formula, symmetry, system, observed, method, remark, result
orthorhombic ordered Mg0.5Cd0.5Se, Pmc21, -, -, HSE06, -, computed smallest valence-to-conduction band gap at the same k-point 2.535 eV
trigonal HfPt3S8, P-3m1, -, -, rVV10, -, computed smallest valence-to-conduction band gap at the same k-point 0.945 eV
tetragonal Mg5CdZn2O8, P4/mmm, 5 GPa, -, DD-r²SCANH, -, computed smallest valence-to-conduction band gap at the same k-point 5.669 eV
trigonal Mg3Be3Se4Te2, P3m1, -, -, HSE06, -, computed smallest valence-to-conduction band gap at the same k-point 2.131 eV; hole eff. mass (directional harmonic avg.) 0.458 m0
triclinic ordered GaSe0.75S1.25, P1, -2.4% isotropic strain within the (001) plane, -, optB86b-vdW, -, computed smallest valence-to-conduction band gap at the same k-point 0.940 eV
monoclinic Ga3Al2N4P, Cm, -, -, WC, -, computed smallest valence-to-conduction band gap at the same k-point 0.541 eV
α-AgGaO2, -, -3% [0001] uniaxial strain, unstrained AgGaO2 (Pna21): band gap 2.2 eV (powder), B3LYP, -, computed smallest valence-to-conduction band gap at the same k-point 4.170 eV
rhombohedral Sc2S3, R-3c, +1.6% isotropic strain within the (11-20) plane, unstrained Sc2S3 (Fddd): band gap 2.78 eV, HSE06, -, computed smallest valence-to-conduction band gap at the same k-point 2.751 eV
Rb2Ca2AsSb, P4mm, -, -, TASK, -, computed smallest valence-to-conduction band gap at the same k-point 3.152 eV
monoclinic Sr2HgO2Cl2, C2/m, +1% isotropic strain within the (001) plane, -, B3PW91, -, computed smallest valence-to-conduction band gap at the same k-point 5.605 eV
tetragonal K2Na2SeTe, P4mm, -, -, r²SCAN+D3(BJ), -, computed smallest valence-to-conduction band gap at the same k-point 2.611 eV
orthorhombic Al3BP3As, Pmm2, -, -, DD-RSH-CAM, -, computed smallest valence-to-conduction band gap at the same k-point 1.589 eV
MgZnPb2Br8, C2/m, -4.5% uniaxial strain along [010], -, r²SCAN+rVV10, -, computed smallest valence-to-conduction band gap at the same k-point 3.136 eV
BeO, P42/mnm, +2.4% biaxial strain in the (001) plane, unstrained BeO (P63mc): band gap 10.6 eV, HSE06, -, computed smallest valence-to-conduction band gap at the same k-point 8.772 eV
orthorhombic ordered Mg0.25Zn0.75F2, Immm, -, -, HSE06, -, computed smallest valence-to-conduction band gap at the same k-point 6.907 eV
monoclinic As2Se3, P21/c, -, "As2Se3 (phase not stated): smallest direct gap 2.0 eV (single crystal, 300 K, optical absorption)", HSE12, -, computed smallest valence-to-conduction band gap at the same k-point 2.599 eV
rhombohedral In6GaPAs6, R3m, -, -, HSE06, -, computed smallest valence-to-conduction band gap at the same k-point 0.290 eV
orthorhombic Pb4SnS3Se2, Imm2, -3% isotropic strain within the (100) plane, -, HSE06, doubtful: the gap is so narrow that the bands may be crossed or inverted, computed smallest valence-to-conduction band gap at the same k-point 0.356 eV
zinc-blende MgSe, F-43m, +2.4% biaxial strain in the (111) plane, "unstrained MgSe (zinc blende, F-43m): band gap 4.05 eV (300 K)", HSE06, -, computed smallest valence-to-conduction band gap at the same k-point 3.329 eV
orthorhombic RbKBr2F2, Cmcm, +1.5% isotropic strain within the (100) plane, -, PBEsol, -, computed smallest valence-to-conduction band gap at the same k-point 2.144 eV
monteponite (CdO), -, -1.2% isotropic strain within the (001) plane, "unstrained CdO (rocksalt, Fm-3m): smallest direct gap 2.3 eV (optical band gap)", HSE06, -, computed smallest valence-to-conduction band gap at the same k-point 2.285 eV; total energy per atom referenced to zero strain 2.500 meV per atom; half-trace of the in-plane stress tensor (compression negative) -2.642 GPa
rhombohedral BiAlO3, -, +0.8% isotropic strain within the (11-20) plane, -, HSE06, -, computed smallest valence-to-conduction band gap at the same k-point 4.162 eV
cubic NaAg3ZrSe4, P-43m, "+2% (111) biaxial strain, out-of-plane dimension fixed", -, M08-HX, -, computed smallest valence-to-conduction band gap at the same k-point 4.909 eV
rhombohedral Al4PAsSb2, R3m, -, -, optB86b-vdW, -, computed smallest valence-to-conduction band gap at the same k-point 0.461 eV